First-principles data

At the r²SCAN level, Rb2InLaI6 (R3, rhombohedral) (at 1 GPa) shows an atomic volume of 47 Å^3/atom.
At the WC level, Sr2MgSb2 (Cmc21, orthorhombic) shows an atomic volume of 33 Å^3/atom.
At the SevenNet-l3i5 (machine-learned potential) level, Cd5S4Se (R3m, rhombohedral) shows an atomic volume of 27 Å^3/atom.
In experiments on unstrained ZrTe (P-6m2), the volume is 23.63 Å³/atom (diffraction). According to DFT-LDA, ZrTe (P4/nmm) (-1.2% biaxial strain in the (001) plane) has an atomic volume of 23 Å^3/atom.
At the PBEsol+D3 level, ZnN2F2 (C2/m, monoclinic) (at 0.5 GPa) shows an atomic volume of 13 Å^3/atom.
At the r²SCAN level, ZrTiPd2Si2 (P-4m2, tetragonal) shows an atomic volume of 18 Å^3/atom.
According to PET-OMAD-S (machine-learned potential), MgCN2 (R-3m, rhombohedral) has an atomic volume of 11 Å^3/atom.
At the PET-OMAD-S (machine-learned potential) level, MgBePb2As4 (I-4, tetragonal) shows an atomic volume of 26 Å^3/atom.